First-principles data

BIn$_7$La$_{24}$O$_{48}$ in Cm, monoclinic, spin-restricted by r²SCANh => computed bandgap energy 4.00 eV
rhombohedral double perovskite Ba$_2$BiO$_6$Ta by hybrid DFT (HSE06) => computed bandgap energy 3.58 eV; vs experimental value: Ba2BiO6Ta (R-3): band gap = 3.2 eV (film, 40 nm, optical absorption)
MnZr8Si7O32 in C2 by PBE0 => computed bandgap energy 3.78 eV
Mg2Sn2As3P in C2 by evGW0 => computed bandgap energy 1.75 eV
CuGa3As2Te2 in P-4m2 by HSE06 with spin-orbit coupling => computed bandgap energy 0.68 eV
As$_5$Nb$_3$O$_{15}$ in Pnc2, orthorhombic by r²SCAN+rVV10 => computed bandgap energy 1.88 eV
AgBiBr$_4$ in P2/m, monoclinic by hybrid DFT (HSE06) => computed bandgap energy 2.42 eV
Ag2SnSe2S in Cmc21 by r²SCAN+rVV10 => computed bandgap energy 0.23 eV
GaO$_3$Si in P-31m, trigonal by TASK => computed bandgap energy 5.57 eV
chalcopyrite AlCuS$_2$ in I-42d, tetragonal by DFT (r2SCAN) => computed bandgap energy 2.28 eV; vs experimental value: band gap = 3.5 eV (optical absorption and thermoreflectance)
Li$_3$Mg$_2$O$_6$Sb in C2/m, monoclinic by hybrid DFT (HSE06) => computed bandgap energy 5.75 eV
Sr3GeO in Pnma by G0W0 with spin-orbit coupling => computed bandgap energy 0.96 eV
fluorite-type AuGa$_2$ by DFT (r2SCAN) => computed bandgap energy 0.00 eV; vs experimental value: band gap = 0 eV (CaF2 type, a metal, no gap)
PbTe$_4$Y$_2$ in C2/m, monoclinic by hybrid DFT (HSE06) => computed bandgap energy 1.97 eV
O$_6$Sr$_2$TeZn in P2$_1$/c, monoclinic by hybrid DFT (HSE06) => computed bandgap energy 3.64 eV; vs experimental value: O6Sr2TeZn (C2/m): band gap = 4.14 eV (powder, 298 K, diffuse reflectance)
Mg$_7$NbPr$_{24}$ in P4/mmm, tetragonal by DFT (r2SCAN) (remark: 4f levels left out) => computed bandgap energy 0.00 eV
FeMo$_{16}$Ni$_{31}$ in Fmm2, orthorhombic, spin-restricted by DFT (r2SCAN) => computed bandgap energy 0.00 eV
GaLaTe$_2$ in P2$_1$/m, monoclinic by an optimally tuned hybrid with spin-orbit coupling => computed bandgap energy 1.44 eV
Cu2CdGeSe4 in Pmn21 by DD-r²SCANH with spin-orbit coupling => computed bandgap energy 0.71 eV; vs experimental value: band gap = 1.2 eV (orthorhombic)
Rh2In in Pnma by hybrid DFT (HSE06) => computed bandgap energy 0.00 eV
BaN$_2$Th in P6$_3$/mmc, hexagonal by DD-RSH-CAM with spin-orbit coupling => computed bandgap energy 1.26 eV
K2CdO2 in Pbcn by hybrid DFT (HSE06) => computed bandgap energy 2.73 eV
ordered Ga$_{0.5}$Al$_{0.5}$N in P3m1, trigonal by G0W0 with spin-orbit coupling => computed bandgap energy 4.69 eV
rhombohedral Nb$_2$O$_6$Pb in R3m, rhombohedral by hybrid DFT (HSE06) => computed bandgap energy 4.02 eV
As$_2$CaO$_8$Zr in I-4m2, tetragonal by B3LYP => computed bandgap energy 5.83 eV
As$_2$SrZn$_2$ in P-3m1, trigonal, start: r²SCAN by GW (G₀W₀@r²SCAN) => computed bandgap energy 1.25 eV
CdP$_4$Si$_2$Zn in I-4, tetragonal by r²SCANh => computed bandgap energy 2.18 eV
Ca7AgPt24O48 in Cmmm by hybrid DFT (HSE06) => computed bandgap energy 0.00 eV
GaNi$_2$Pu in Pmma, orthorhombic by r²SCAN+rVV10 => computed bandgap energy 0.00 eV
Ga$_{15}$NbO$_{32}$Sn$_8$ in P1, triclinic by DFT (r2SCAN) => computed bandgap energy 1.25 eV
RbScS2 in P63/mmc by hybrid DFT (HSE06) => computed bandgap energy 2.84 eV
Be$_4$Cd$_3$MoP$_{16}$Sn$_8$ in I-4, tetragonal by r²SCANh => computed bandgap energy 0.40 eV